Calculated properties

crystal & space group & observed & method & result \\
\hline
GaFrO2 & Ima2 & - & r²SCAN & number of 4s electrons per gallium atom in filled states 0.5; barycentre of the filled part of the Ga 4s band referenced to the valence band edge Ev -5.42 eV; number of 4p electrons per gallium atom in filled states 0.9; barycentre of the filled part of the Ga 4p band referenced to the valence band edge Ev -3.25 eV; number of 2p electrons per oxygen atom in filled states 5.1; barycentre of the filled part of the O 2p band referenced to the valence band edge Ev -1.31 eV \\
niobium pentafluoride & Pnma & NbF5 (C2/m): volume = 14.72 Å³/atom (diffraction) & r2SCAN+rVV10 & mean atomic volume 15 Å^3/atom \\